Task: estimate the GGA-PBEsol result for GeSi5N8 [I-4, No. 82] (ε_biax = +3% in the (100) plane) (remark: without LO-TO splitting).
Answer: maximum zone-center phonon frequency (no LO-TO splitting) 903 cm-1

Task: estimate the GGA-PBEsol result for CaZn2P2 [P-3m1, No. 164].
Answer: cell volume per atom 18.5 Å³/atom
In the lab, CaZn2P2 (P-3m1) shows a volume of 19.31 Å³/atom (diffraction).

Q: What does rev-vdW-DF2 give for WTiMo2Te8 [Cm, No. 8] (ε_biax = +1% in the (100) plane)?
A: The maximum first-shell W–neighbour separation r_max is 2.749 Å and the relative change in the (100) interplanar spacing is -0.882 %.

Q: What does PET-OMAD-S+D3(BJ) (machine-learned potential) give for H2SeO3 [P1]?
A: The cell volume per atom is 10.5 Å³/atom.

Q: What does r²SCAN give for TiNi4Al [F-43m, No. 216]?
A: The cell parameter a is 6.594 Å, the calculated density is 7.174 g/cm3, the mean nearest-neighbor separation is 2.463 Å, the shortest Ni nearest-neighbour distance is 2.328 Å and the maximum first-shell Ni–neighbour separation r_max is 2.335 Å.

Q: What does PBE+D3(BJ) give for TiSSe [P3m1, No. 156] (cell parameters taken from HfSSe)?
A: The second-order elastic constant C44 is 8.83 GPa.

Task: estimate the WC result for MgZn4O5 [I-4m2] (+3% biaxial strain in the (110) plane, other dimensions held).
Answer: average electron effective mass 0.18 mₑ

Q: What does GGA-PBE give for zinc-blende SiGe [F-43m, No. 216] (applied [110]–[001] shear of +1.12%)?
A: The computed electronic band gap is 0.51 eV.
As measured, Si0.5Ge0.5 (alloy, amorphous) has an optical gap of 1.43 eV (film, hydrogenated a-Si,Ge:H, about 50 at.% Ge, magnetron sputtered, Tauc plot).

Q: What does TPSS give for InB7P8 [Pmm2]?
A: The density of states within about 0.4 eV of the Fermi energy is 0.082 states/eV per atom.

Task: estimate the rev-vdW-DF2 result for Ca2Bi2Se5 [P-3m1].
Answer: calculated density 5.931 g/cm3, mean nearest-neighbor separation 2.912 Å, cell parameter a 4.177 Å, length of lattice vector c 16.54 Å and average nearest-neighbor distance at the 6-coordinate Ca site 2.948 Å

Q: What does GGA-PBEsol give for InGaAlP3 [P3m1, No. 156] (cell parameters taken from InGaAlAs3)?
A: The second-order elastic constant C33 is 111.7 GPa, the second-order elastic constant C44 is 34.77 GPa, the Poisson's ratio νH in the Hill approximation is 0.168, the longitudinal wave velocity of the polycrystalline aggregate is 5.299 km s⁻¹, the speed of sound (shear waves, polycrystal) is 3.347 km s⁻¹ and the θD from the mean sound velocity is 377.2 K.

Task: estimate the PW91 result for GaAlO3 [R3c, No. 161] (+1% biaxial (0001) strain at constant perpendicular cell length).
Answer: mh* (harmonic average over directions) 1.553 mₑ

Task: estimate the PET-MAD-S 1.6+D3(BJ) (machine-learned potential) result for Al2SeS [P-6m2, No. 187].
Answer: shear modulus (VRH average) 24.85 GPa, VRH-averaged elastic modulus E 62.37 GPa, second-order elastic constant C11 112.3 GPa, second-order elastic constant C12 32.15 GPa, second-order elastic constant C13 11.88 GPa and second-order elastic constant C33 65.29 GPa

Q: What does PET-OMAD-S (machine-learned potential) give for chalcopyrite silver thioaluminate?
A: The second-order elastic constant C44 is 20.47 GPa, the Poisson's ratio νH in the Hill approximation is 0.380, the longitudinal wave velocity of the polycrystalline aggregate is 4.907 km s⁻¹, the speed of sound (shear waves, polycrystal) is 2.158 km s⁻¹ and the θD from the mean sound velocity is 264.1 K.

Q: What does GGA-PBEsol give for manganese disulphide [Pa-3, No. 205]?
A: The density of states within about 0.4 eV of the Fermi energy is 0.636 states/eV per atom, the spin polarization near the Fermi level is -94.54 % and the maximum local spin moment is 1.076 μB.
In experiments on MnS2 (pyrite, Pa-3), the ordered moment is 5 μB (for Mn).

Task: estimate the GGA-PBEsol result for GaAl2 [P-3m1, No. 164] (+2.4% biaxial (0001) strain at constant perpendicular cell length).
Answer: density of states within about 0.2 eV of the Fermi energy 0.390 states/eV per atom, mean magnitude of the group velocity on the Fermi surface 13.89 10⁵ m/s, strain energy per atom 9.514 meV atom⁻¹ and mean in-plane normal stress in the tension-positive convention 3.255 GPa

Task: estimate the GGA-PBE result for NiPtCuAl [F-43m, No. 216].
Answer: heat of formation -0.45 eV/atom

Task: estimate the HSE06@PBE result for GeC4Si3 [P3m1, No. 156] (at 10 GPa).
Answer: computed smallest valence-to-conduction band gap at the same k-point 3.687 eV

Q: What does DFT-LDA give for HfTiZr2O8 [P-42m, No. 111] (-3% axial strain along [001] at fixed cross-section)?
A: The strain energy per atom is 13.87 meV atom⁻¹ and the uniaxial stress (+ tensile, − compressive) is -14.53 GPa.

Q: What does r²SCAN give for orthorhombic CsPbBr3 [Pnma] (remark: doubtful: it includes the strain energy of another functional's geometry)?
A: The heat of formation is -1.61 eV/atom.

Task: estimate the GGA-PBE result for YInGa2O6 [P-3m1, No. 164] (ε_biax = +3% in the (0001) plane).
Answer: average electron effective mass 0.30 mₑ

Task: estimate the GGA-PBEsol result for Pb3ZrTi2O9 [P4/mmm, No. 123].
Answer: average electron effective mass 0.72 mₑ

Q: What does PBE0@PBE give for MgSn5O6 [P4mm] (+1.5% biaxial strain in the (001) plane)?
A: The computed electronic band gap is 1.80 eV.

Q: What does MACE-MPA-0 (machine-learned potential) give for Ta3Fe3S8 [R-3m, No. 166]?
A: The K0 is 69 GPa.